Computed values

Formula & Symmetry & System & Method & Remark & Result & experiment \\
\hline
InGaTeS & No. 6 & Pm order with 0% unlike pairs & r2SCAN+D3(BJ) & - & calculated E$_{gap}$ 0.68 eV & - \\
MgPb$_{3}$SnTe$_{5}$ & No. 166 & R3m order with 14% unlike pairs & HSE & doubtful: it includes the strain energy of another functional's geometry & total energy with respect to the R3m configuration with 29% unlike-atom pairs -1.004 meV per atom & - \\
Sc$_{5}$Ag$_{4}$Zn & No. 123 & - & HSEsol & - & N(E) within ~0.2 eV of E$_{F}$ 0.576 states/eV per atom & - \\
Li9Zn2 & C2/m & - & MACE-MPA-0 (machine-learned potential) & - & minimum optical phonon frequency ω$_{min}$ at the Γ point (imaginary modes negative) 75.72 1/cm & - \\
Ba$_{2}$Mg$_{6}$PbSi$_{2}$ & No. 8 & - & SevenNet-l3i5 (machine-learned potential) & - & minimum optical phonon frequency ω$_{min}$ at the Γ point (imaginary modes negative) 41.40 1/cm & - \\
In2AlN3 & P3m1 & +0.5% uniaxial strain along [0001] & HSE06@PBE & - & calculated E$_{g}$ (direct) 1.277 eV & - \\
Y$_{3}$CoO & No. 127 & - & HSE & - & calculated E$_{gap}$ 0.00 eV & - \\
PtNiAl$_{2}$ & No. 123 & - & LDA & - & B$_{0}$ 206 GPa & - \\
SeO$_{2}$ & No. 26 & +2% biaxial strain in the (010) plane, other dimensions held & r2SCAN+D3(BJ) & - & conduction-band effective mass 0.97 m₀ & - \\
ordered TiS$_{1.5}$Te$_{0.5}$ & No. 156 & at 6 GPa & r2SCAN+D3(BJ) & - & N(E) within ~0.2 eV of E$_{F}$ 0.311 states/eV per atom & - \\
TaCo$_{2}$Al$_{5}$ & No. 139 & at 6 GPa & HISS+SOC & - & calculated E$_{gap}$ 0.00 eV & - \\
C$_{14}$H$_{14}$N$_{4}$O$_{4}$ & No. 2 & at 2 GPa & r2SCAN+D3(BJ) & doubtful & conduction-band effective mass 2.53 m₀ & - \\
Zr$_{2}$GeBiTe$_{2}$ & No. 115 & - & HSE06+D3(BJ) & - & N(E) within ~0.2 eV of E$_{F}$ 0.251 states/eV per atom & - \\
Cu$_{5}$InF$_{8}$ & No. 12 & - & LDA & - & calculated E$_{g}$ (direct) 0.360 eV & - \\
TiAgSi$_{2}$ & No. 129 & - & OFR2 & - & ΔH$_{f}$ -0.22 eV atom⁻¹ & - \\
SO$_{2}$ & No. 225 & - & vdW-DF3-opt2 & - & cell volume per atom 9.8 Å^3/atom & SO2 (Aea2): volume = 18.45 Å³/atom (143 K, diffraction) \\
Fe$_{3}$Ir$_{2}$Ni$_{5}$ & No. 156 & +3% uniaxial strain along [0001] & PET-OMat-S (machine-learned potential) & - & cell volume per atom 12.3 Å^3/atom & - \\
TiMoNiAl$_{5}$ & No. 3 & - & MS-PBEl & doubtful: it includes the strain energy of another functional's geometry & ΔH$_{f}$ -0.33 eV atom⁻¹ & - \\
BaNb3O8 & P21/m & - & PBEsol+DMFT & - & largest long-lived d-shell local moment in the paramagnetic state 0.448 Bohr magnetons; maximum equal-time d-shell moment 1.443 Bohr magnetons & - \\
GeAs2Te4 & R-3m & -0.5% biaxial strain in the (0001) plane & rev-vdW-DF2 & - & cell volume per atom 27.7 Å^3/atom & - \\
Cd$_{4}$Ag$_{4}$Bi$_{3}$Sb & No. 107 & on the lattice of Mg4Ag4Bi3Sb & PET-OMAD-S (machine-learned potential) & - & elastic modulus C$_{11}$ 86.54 GPa; elastic modulus C$_{12}$ 51.33 GPa; elastic modulus C$_{13}$ 62.36 GPa; elastic modulus C$_{33}$ 110.5 GPa; elastic modulus C$_{44}$ -9.40 GPa & - \\
LaCoO$_{3}$ & No. 74 & - & GGA-PBEsol & - & cell volume per atom 10.9 Å^3/atom & LaCoO3 (Pm-3m): volume = 11.15 Å³/atom (diffraction) \\
CdHgZn$_{6}$Te$_{8}$ & No. 8 & -1.5% uniaxial strain along [010] & HSE & - & calculated E$_{gap}$ 1.47 eV & - \\
LiMgPtSb & No. 216 & - & MACE-MPA-0 (machine-learned potential) & - & polycrystalline longitudinal sound velocity 3.649 km/s; v$_{t}$ (polycrystal) 1.671 km/s; elastic Debye temperature θ$_{D}$ 216.1 K & - \\